First-principles data

formula  symmetry  case  theory  remark  result  measured
CaF2  #62  Bi on the Ca site, 1 in every 8 substituted  rSCAN  -  calculated largest gap near EF 4.138 eV; calculated gap between the highest occupied and lowest unoccupied levels 1.359 eV  undoped CaF2 (Fm-3m): band gap 12.6 eV
N2NbTa  #187  -  rVV10+SOC  -  density of states N(E) averaged over approximately EF ± 0.4 eV 0.087 states/eV per atom  -
Al2In3P4Sb  #8  -  PBEsol  -  formation energy per atom -0.3 eV per atom  -
GeHfSi3Ti (100) surface  #5  8.6 Å slab  PBEsol  -  surface energy 1.8 J/m^2  -
6H-SZn  -  neutral S monovacancy (site 3 of 3), 36-atom host supercell  PBEsol  -  average nearest-neighbor outward relaxation at the defect site -0.334 Å; maximum host-atom displacement 0.534 Å  -
In2S4Sr  #66  -  PBE  -  lattice parameter a 6.606 Å; b 10.62 Å; lattice parameter c 10.73 Å; theoretical density 3.933 g cm⁻³; nearest-neighbor distance averaged over all atoms 2.571 Å; average distance d_avg from In to the 4 nearest atoms 2.513 Å  -
CoFeNb8Si2  #89  -  PBE  -  formation energy per atom -0.3 eV per atom  -
NTi  #194  Cl on the N site, 1 in every 18 substituted  PBE  -  density of states N(E) averaged over approximately EF ± 0.4 eV 0.413 states/eV per atom  -
CCa2O6Si  #155  Na on the Ca site, doped with 12.5% sodium  PBE+D3(BJ)  -  total spin magnetic moment of the cell 1 μB; largest atomic spin magnetic moment 0.119 μB  -
Cu3Ni3Sn2  #187  -  PET-OMat-S (machine-learned potential)  -  incompressibility 137 GPa  -
GeSiTi (010) surface  #15  4.2 Å slab  MACE-MPA-0 (machine-learned potential)  -  surface energy 1.4 J/m^2  -
C3Hf4N  #166  S on the C site (site 2 of 2), 1 in every 12 substituted  r2SCAN  doubtful  substitution energy E_sub 0.3 eV  -
HfZr  C2/m  -  PBE  -  density of states N(E) averaged over approximately EF ± 0.4 eV 1.016 states/eV per atom; ħω_p (directional average) 3.945 eV; product of resistivity and electron mean free path, averaged over directions 14.27 10⁻¹⁶ Ω m²; mixing energy relative to Hf and Zr in the P63/mmc structure 3.141 meV atom⁻¹  -
Heusler Co2MnSi  #225  Hg on the Si site, 1 in every 8 substituted  r2SCAN  doubtful: the average over energy may be far from the value at the Fermi level itself, and can even change the other way  degree of spin polarisation around EF 63.59 %  -
MgN2Si (11-20) surface  #166  5.7 Å slab  r2SCAN  -  surface energy 1.9 J/m^2  -
Al4CuRu  #166  neutral Cu on the Ru site, 24-atom host supercell  BLYP  -  density of states N(E) averaged over approximately EF ± 0.4 eV 0.383 states/eV per atom  -
Mo3ReS8  #25  Bi on the Mo site (site 1 of 3), 1 in every 6 substituted  MACE-MPA-0 (machine-learned potential)  doubtful: it includes the strain energy of another functional's geometry  substitution energy E_sub 6.2 eV  -
GaInSSe  #160  atomically thin sheet, 4-layer stack  HSE03  -  calculated lowest direct band-gap energy E_dir 1.491 eV  -
GaSb  #156  -  r2SCAN  -  calculated largest gap near EF 0.384 eV; calculated gap between the highest occupied and lowest unoccupied levels 0.384 eV  GaSb (zincblende, F-43m): band gap 0.81 eV (4 K)
Ta2NbCN2  Amm2  -  PBE  -  incompressibility 290 GPa  -
CsMgBr3  R-3m  -  PBE0@PBE  -  calculated bandgap 5.7 eV  -
BrCrLiP  #156  -  SevenNet-l3i5 (machine-learned potential)  -  incompressibility 42 GPa  -
Ag4OS  #215  -  SevenNet-l3i5+D3(BJ) (machine-learned potential)  -  Γ-point frequency of the computational cell's topmost phonon branch 446.0 1/cm; mixing energy relative to Ag2O and Ag2S in the Pn-3m structure 40.77 meV atom⁻¹  -
Pb3Se2Te (100) surface  #71  4.5 Å slab  PBE  -  ionization energy 4.6 eV  -